DFT (r2SCAN) run on CdI2-type hafnium diselenide finished: calculated largest E_g near the Fermi energy = 0.596 eV, calculated ε(lowest unoccupied) − ε(highest occupied) = 0.596 eV [experiment: band gap = 1.13 eV]
GFN1-xTB (tight binding) run on ordered Si0.5Ge0.5 (space group C2/c), Sb_Si center, substituted fraction x = 1/16 finished: calculated largest E_g near the Fermi energy = 0.234 eV, calculated ε(lowest unoccupied) − ε(highest occupied) = 0.000 eV [experiment: Si0.5Ge0.5 (alloy, amorphous): optical gap = 1.43 eV (film, hydrogenated a-Si,Ge:H, about 50 at.% Ge, magnetron sputtered, Tauc plot)]
DFT (PBEsol) run on gallium fluoride (GaF3) (space group R-3c), neutral F_i center, supercell size: 32 atoms (remark: doubtful) finished: calculated largest E_g near the Fermi energy = 1.960 eV [experiment: undoped GaF3 (R-3c): band gap = 9.8 eV]
hybrid DFT (HSE06) run on ordered InP0.5Sb0.5 (space group P-4m2), neutral P_Sb center, supercell size: 32 atoms finished: calculated largest E_g near the Fermi energy = 0.379 eV, calculated ε(lowest unoccupied) − ε(highest occupied) = 0.379 eV
optB88-vdW run on InSc2N3 (space group P-3m1) finished: calculated largest E_g near the Fermi energy = 0.538 eV, calculated ε(lowest unoccupied) − ε(highest occupied) = 0.538 eV
DFT (PBEsol) run on ordered Ga1.5Al0.5O3 (space group R3), Hg_Ga center (site 1 of 3), substituted fraction x = 1/12 finished: calculated largest E_g near the Fermi energy = 2.192 eV, calculated ε(lowest unoccupied) − ε(highest occupied) = 0.000 eV [experiment: Ga1.5Al0.5O3 (alloy, monoclinic beta, C2/m): band gap = 5.15 eV (film, XPS energy loss onset)]
hybrid DFT (HSE06) run on In6PAs5 (space group P1) finished: calculated largest E_g near the Fermi energy = 0.590 eV, calculated ε(lowest unoccupied) − ε(highest occupied) = 0.590 eV
hybrid DFT (HSE06) run on YLaP2O8 (space group I-4m2), Ge_P center (site 1 of 2), x_Ge = 25% finished: calculated largest E_g near the Fermi energy = 6.249 eV, calculated ε(lowest unoccupied) − ε(highest occupied) = 0.000 eV, total magnetic moment per cell = 1 Bohr magnetons, maximum local spin moment = 0.167 Bohr magnetons
DFT (PBE) run on Mn3CdLi2O8 (space group R-3m), Pd_Li center, substituted fraction x = 1/4 (remark: doubtful) finished: calculated largest E_g near the Fermi energy = 0.272 eV, calculated ε(lowest unoccupied) − ε(highest occupied) = 0.000 eV
PBE0@PBE run on tin disulfide (SnS2) (space group Fd-3m), neutral v_S center, supercell size: 24 atoms finished: calculated largest E_g near the Fermi energy = 1.782 eV, calculated ε(lowest unoccupied) − ε(highest occupied) = 1.782 eV [experiment: SnS2 (P-3m1): band gap = 2.1 eV (n-type)]
PBE+D3(BJ) run on ordered BiSbSe1.5Te1.5 (space group Cm), Zr_Bi center (next to 6 Se), substituted fraction x = 1/6 finished: calculated largest E_g near the Fermi energy = 0.365 eV, calculated ε(lowest unoccupied) − ε(highest occupied) = 0.000 eV
hybrid DFT (HSE06) run on ordered Mg0.5Hg0.5Se0.25Te0.75 (space group Pmm2), Sb_Te center (site 2 of 2), x_Sb = 16.7% finished: calculated largest E_g near the Fermi energy = 0.536 eV, calculated ε(lowest unoccupied) − ε(highest occupied) = 0.000 eV